Computed values

Crystal	Symmetry	Case	Method	Remark	Result	measured
L12 Fe3Pt	Pm-3m	-	EAM (force field)	-	V/N 11.9 Å³ per atom	volume 14.49 Å³/atom (diffraction)
hexagonal-diamond germanium	-	biaxial ε_∥ = -2.4%, (10-10) plane	MACE-MPA-0+D3(BJ) (machine-learned potential)	-	V/N 22.3 Å³ per atom	unstrained Ge (Fd-3m): volume 22.63 Å³/atom (diffraction)
ordered Hf0.5Zr0.5S2	I-4m2	at p = 5 GPa	DFT (PBEsol)	-	unit cell dimension a 4.965 Å; c-axis length 10.11 Å; mass density 5.305 g/cm³; mean nearest-neighbour distance 2.481 Å; mean Zr-site bond distance (CN = 6) 2.490 Å	-
NbTa2N3	Imm2	(001) in-plane biaxial strain of +2.4%, no out-of-plane cell relaxation	r2SCAN meta-GGA	-	density of states within about 0.4 eV of the Fermi energy 0.121 states/eV per atom; E_strain 28.86 meV atom⁻¹; ⟨σ_∥⟩ (tension positive) 16.24 GPa	-
ordered Hf0.5Zr0.5Se2	-	freestanding sheet, uniaxial Δa/a_0 = +1%, with a the shortest lattice vector	rVV10	doubtful	electron effective mass m* 0.29 m₀	-
Ga5N2P2As	I-4m2	-	DFT (PBEsol)	-	E_f -0.23 eV atom⁻¹	-
AlCo	Pm-3m	on the lattice of SiCo	MACE-MPA-0 (machine-learned potential)	-	isotropic aggregate V_P 8.598 km s⁻¹; polycrystalline shear wave velocity 4.811 km s⁻¹; Debye temperature from elastic constants 730.3 K	unstrained AlCo (Pm-3m): Debye temperature 630 K (calorimetric, adiabatic low-temperature calorimetry)
Nb2Ta2HfN5	Amm2	-	DFT (PBEsol)	-	mass density 12.35 g/cm³; mean nearest-neighbour distance 2.173 Å; unit cell dimension a 4.388 Å; b-axis lattice constant 4.389 Å; c-axis length 22.23 Å	-
AgCuCo2Nb2	Pmma	sheared by +3% between the [100] and [010] axes	WC	-	magnetic moment per atom 0.20 μB per atom	-
Zr2HfO6	C2	-	PW91	doubtful	hole effective mass (harmonic mean over directions) 2.180 m₀	-
GaIn2BAs4	I-4	biaxial ε_∥ = +2%, (100) plane	PET-OMat-S (machine-learned potential)	-	E_strain 5.727 meV atom⁻¹; ⟨σ_∥⟩ (tension positive) 1.939 GPa	-
ZnMnO2	I41/amd	-	AM05	-	magnetic moment per atom 1.24 μB per atom	-
zinc-blende SiGe	F-43m	+1.2% biaxial strain in the (110) plane	PET-OMAD-S (machine-learned potential)	without LO-TO splitting	top zone-centre optical mode 397 cm⁻¹	Si0.5Ge0.5 (diamond-type random alloy, Fd-3m): highest zone-centre phonon 490 cm⁻¹ (film, 300 K, Raman scattering)
hcp Rh	P63/mmc	-	MEAM (force field)	without LO-TO splitting	top zone-centre optical mode 319 cm⁻¹	-
ordered In0.5Sc0.5N	P3m1	uniaxial strain ε = +2% along [1-100]	rev-vdW-DF2	-	electron effective mass m* 0.19 m₀	-
B20 cobalt monosilicide	P213	uniaxial strain ε = -1% along [001]	DFT (PBEsol)	-	V/N 10.6 Å³ per atom	-
B2AsSb	P3m1	biaxial ε_∥ = -2.4%, (0001) plane	DFT (PBEsol)	without LO-TO splitting	top zone-centre optical mode 695 cm⁻¹	-
AlAgOSe	Pmm2	-	PBE+D3(BJ)	-	unit cell dimension a 2.906 Å; b-axis lattice constant 5.195 Å; c-axis length 6.313 Å; mass density 4.004 g/cm³; mean nearest-neighbour distance 2.168 Å	-
cubic lutetium dihydride	-	-	CHGNet 0.3.0 (machine-learned potential)	-	V/N 10.6 Å³ per atom	volume 10.62 Å³/atom (diffraction)
one-dimensional long-period superstructure Cu3Pd	P4/mmm	-	DFT (PBEsol)	-	unit cell dimension a 3.669 Å; c-axis length 25.44 Å; mass density 10.08 g/cm³; mean nearest-neighbour distance 2.580 Å; shortest bond length from Cu to its first coordination sphere 2.577 Å; largest Cu–ligand distance in the first coordination shell 2.594 Å	-
VTiI6	P-31m	uniaxial strain ε = -0.5% along [0001]	LDA (VWN)	-	density of states within about 0.2 eV of the Fermi energy 0.763 states/eV per atom; spin polarisation of the electronic states near the Fermi level 66.74 %; maximum local spin moment 2.034 Bohr magnetons	-
LiAsSe2	R-3m	-	PET-OMat-S (machine-learned potential)	without LO-TO splitting	top zone-centre optical mode 264 cm⁻¹	-
PtVHfSe6	P3m1	biaxial ε_∥ = +2%, (11-20) plane	DFT-LDA	-	magnetic moment per atom 0.13 μB per atom	-
Ni2PtCoFe4	P4/mmm	-	EAM (force field)	doubtful: it relaxed to a cell whose proportions differ from the given one's by over 8%	V/N 11.5 Å³ per atom	-